Calculated properties

Cd2GeTe4 in I-4, on the lattice of Hg2GeTe4 / PBEsol (remark: without LO-TO splitting) / highest optical phonon frequency at Γ 231 cm⁻¹
orthorhombic CuAlO$_2$ in Pna2$_1$ / MACE-MPA-0 (machine-learned potential) / ΔE$_f$ -2.02 eV per atom
tetragonal Y$_3$PdZn$_2$ in P4/mmm / HSE06 / volume 22.6 Å³/atom
Sc3CoAl3Si2 in P-62m / r²SCAN / volume 16.4 Å³/atom
orthorhombic Pb$_2$GeSeTe$_2$ in Imm2 / HSE06 / ΔE$_f$ -0.33 eV per atom
tetragonal Zr$_2$Pt$_2$GaBi in I$\bar{4}$2d / PBEsol / ΔE$_f$ -0.88 eV per atom
tetragonal Sc$_3$Cu$_2$Al in P4/mmm / PBEsol / ΔE$_f$ -0.34 eV per atom
TiIr in Cmmm, +0.75% biaxial strain in the (001) plane / vdW-DF-C09 / volume 14.8 Å³/atom [measured: unstrained TiIr (P4/mmm): volume 14.74 Å³/atom (diffraction)]